First-principles data

DFT-r2SCAN run on H-type lanthanum disilicate finished: volume = 13.2 Å³ per atom [lab value: volume = 13.17 Å³/atom (diffraction)]
DFT-r2SCAN run on Sr2LaIr8Ge6Si2Bi [P4/mmm] finished: bulk modulus = 127 GPa
DFT-HSE06 run on LiKSiAs2 [#70] finished: computed band gap = 1.73 eV
HSEsol run on S2O5 [#1] finished: energy of formation = -1.07 eV per atom